crystal, symmetry, case, theory, remark, volume [Å³/atom], experiment
HfPdNi, I4mm, -, r2SCAN+rVV10, -, 15.2, -
ordered Rb₀.₅K₀.₅Br, "Fm3̄m, No. 225", -, revPBE0, -, 36.5, -
Cs₂ThBrCl₄I, "I4mm, No. 107", -, MACE-MPA-0 (machine-learned potential), -, 42.4, -
Sr₃Cr₂O₆, "I4/mmm, No. 139", -, PBEsol, -, 13.2, -
InGeGaTe₃, "C2, No. 5", -, r2SCAN+rVV10, -, 26.9, -
NbRuGe, "P6̄m2, No. 187", -, PET-OMAD-S (machine-learned potential), -, 15.1, -
Mg₅Y₃, "I4/mmm, No. 139", -, MS2, -, 25.8, -
NiZrF₆, "Fm3̄m, No. 225", -, PBE0-1/3, -, 16.0, -
GeSe₂, "P3̄m1, No. 164", -, HSE06, doubtful: it relaxed to a cell whose proportions differ from the given one's by over 8%, 25.6, -
CaZn₄Se₅, "I4̄m2, No. 119", -, PBEsol, -, 24.4, -
GeSi3, R3m, +1.6% biaxial strain in the (0001) plane, PET-OMAD-S (machine-learned potential), -, 21.1, -
Ta₂Si, "I4/mcm, No. 140", under uniaxial strain of +2.4% in the [100] direction, PBEsol, -, 16.0, -
In3SbSeS, Cmcm, -, HSE06, -, 25.3, -
ZrNbAs, "I4/mmm, No. 139", under biaxial strain of -0.8% in the (001) plane, r2SCAN, -, 18.3, -
ScCo₃B₂, "P6/mmm, No. 191", -, vdW-DF-cx, -, 10.0, volume 10.23 Å³/atom (diffraction)
ZrRh₂Cu, "P4/mmm, No. 123", -, vdW-DF3-opt1, -, 14.6, -
δ-AuSn, "P6₃/mmc, No. 194", -, SG4, -, 22.4, volume 22.35 Å³/atom (diffraction)
ZrNi₂As₂, "I4/mmm, No. 139", -, MACE-MPA-0 (machine-learned potential), doubtful: it relaxed to a cell whose proportions differ from the given one's by over 8%, 15.3, -
Sr₂LaBiO₆, "R3̄, No. 148", -, r2SCAN, -, 16.2, -
Zr₃SeTe₅, "P3m1, No. 156", -, rVV10, -, 30.5, -
HfTi₂N₂, "Immm, No. 71", -, r2SCAN+rVV10, -, 12.2, -
CaZrGeO5, C2/c, -0.8% biaxial strain in the (001) plane, r2SCAN, -, 13.3, -
Sc6AlGaSi4, C2/m, -, PBEsol, -, 18.2, -
Y₂Si, "Cmcm, No. 63", -, r2SCAN, -, 26.1, -
NaCuSe, Cmcm, at 4 GPa, PET-MAD-S 1.6 (machine-learned potential), -, 19.2, NaCuSe (P4/nmm) at ambient pressure: volume 19.11 Å³/atom (diffraction)
BaAlGeF, "P4/nmm, No. 129", -, LDA, -, 20.9, -
Pt6Zn2N, P4/mmm, -, r2SCAN, -, 14.5, -
anti-Ruddlesden-Popper Ca₄P₂O, -, -, r2SCAN, -, 21.8, -
InBi, F-43m, -, PET-OMat-S (machine-learned potential), -, 40.4, InBi (P4/nmm): volume 29.88 Å³/atom (diffraction)
LiMgHgAs, "F4̄3m, No. 216", -, PET-OMat-S (machine-learned potential), -, 19.7, -
cubic spinel CdIn₂O₄, -, under uniaxial strain of -0.5% in the [001] direction, PBE0, -, 13.8, unstrained CdIn2O4 (Fd-3m): volume 13.75 Å³/atom (diffraction)
HgPtCl6, C2/m, -3% uniaxial strain along [001], HSE06+D3, -, 25.3, -